compound & space group & observed & theory & result \\
\hline
Mn3Si & Fm-3m & volume 11.67 Å³/atom (diffraction) & r²SCAN & volume 11 Å³/atom \\
monoclinic tungstic oxide & P21/c & band gap 2.8 eV (n-type) & HSEsol & computed band gap 2.7 eV \\